Calculated properties

HSE06 with r2SCAN's spin-orbit shift gives MoO3 on PbI2 (remark: unreliable, as it has next to no gap) a computed lower sheet's gap of 2.54 eV and a computed upper sheet's gap of 3.04 eV.
r2SCAN+rVV10 predicts that the SbAsO3 bilayer has a work of separation of 0.370 J/m², a shear stiffness of 34.9 GPa/nm and a gap between the layers' outermost nuclei of 2.40 Å.
r2SCAN+rVV10 predicts that Fd-3m zinc gallate (100) on an I-42d magnesium germanium phosphide (001) substrate has a shortest distance across of 1.83 Å.
r2SCAN+rVV10 gives P21/m ZrTe3(10-1) on P63/mmc MoTe2(0001) (remark: this method failed a lab check: work of separation) a work of separation of 0.320 J/m².
r2SCAN+rVV10 gives Pnma lithium phosphate (100) on a Pnma magnesium orthosilicate (100) substrate a work of separation of 1.50 J/m², a shortest distance across of 1.85 Å and an interface dipole of -0.257 eV.
a dielectric-dependent hybrid with spin–orbit coupling gives the lanthanum gallate–sodium antimonate heterointerface (substrate: LaGaO3(001)) a hole barrier from the first layer into the second of 0.664 eV, a computed first layer's gap of 5.82 eV and a computed second layer's gap of 3.39 eV.
GGA-PBEsol predicts that Sc2Ti13Re4Os2B18 [Cmmm] has a shear modulus of 164 GPa and a Young's modulus of 403 GPa.
r²SCAN gives HfMoB2 [Amm2, #38] a bulk modulus of 256 GPa.
r2SCAN+rVV10 with HSE06 band edges gives P63/mmc WSe2(0001) on P-3m1 Ba5Ta4O15(0001) a valence offset (film less substrate) of 0.981 eV and a conduction offset (film less substrate) of -1.95 eV.
r2SCAN+rVV10 with HSE06 band edges gives Fm-3m KCl(110) on R-3m RbPrSe2(10-14) (remark: 4f levels left out) a valence offset (film less substrate) of -2.59 eV and a conduction offset (film less substrate) of 1.49 eV.
r2SCAN+rVV10 with HSE06 band edges predicts that the Fm-3m barium fluoride (111)/Fm-3m strontium chloride (111) heterojunction has a valence offset (film less substrate) of -2.07 eV and a conduction offset (film less substrate) of 0.118 eV.
Experimentally, Mo3Si (Pm-3n) has a volume of 14.58 Å³/atom (diffraction). r²SCAN gives Cr3Si-type trimolybdenum silicide a volume of 14.6 Å³ per atom.